Simulation summary

When Sc2O3 (Ia-3) is measured, the bulk modulus is 189 GPa (powder, equation of state). When cubic scandia [Ia-3] is calculated with r2SCAN+D4, the K0 is 185 GPa.
Measurements on La3S4 (I-43d) find a bulk modulus of 74 GPa. We ran revTPSS on Th3P4-type La3S4 and found that its K0 is 82 GPa.